First-principles data

When MgPb₂Te₄Zn [Pmm2, No. 25] is calculated with AM05, the atomic volume is 38.5 Å3/atom.

We ran r2SCAN meta-GGA on Ag₂BaGeSSe₃ [Cm, No. 8] (-2.25% uniaxial deformation along [100]) and found that its atomic volume is 25.8 Å3/atom.

We ran DFT (PBEsol) on CoTi [Pm-3m, No. 221] (remark: not the ground state) and found that its atomic volume is 12.7 Å3/atom.

We ran r2SCAN+D3(BJ) on tetragonal yttrium disilicide and found that its atomic volume is 18.8 Å3/atom. Experiment gives YSi2 (P6/mmm) a volume of 17.53 Å³/atom (diffraction).

When MgSe₆Zn₅ [P-62m, No. 189] is calculated with HSE06 hybrid DFT, the atomic volume is 23.4 Å3/atom.

When Cu₄Fr₃Rb [Pmmm, No. 47] (+0.5% (001) biaxial strain) is calculated with r2SCAN+rVV10+SOC, the atomic volume is 37.6 Å3/atom.

When Cl₆Cs₂CuIr [Fm-3m, No. 225] is calculated with HSE06 hybrid DFT, the atomic volume is 25.2 Å3/atom.

We ran r2SCAN meta-GGA on MgSiO3 post-perovskite [Cmcm] (-3% biaxial strain in the (001) plane) and found that its atomic volume is 7.7 Å3/atom. In experiments on unstrained MgSiO3 (Pbca), the volume is 10.43 Å³/atom (diffraction).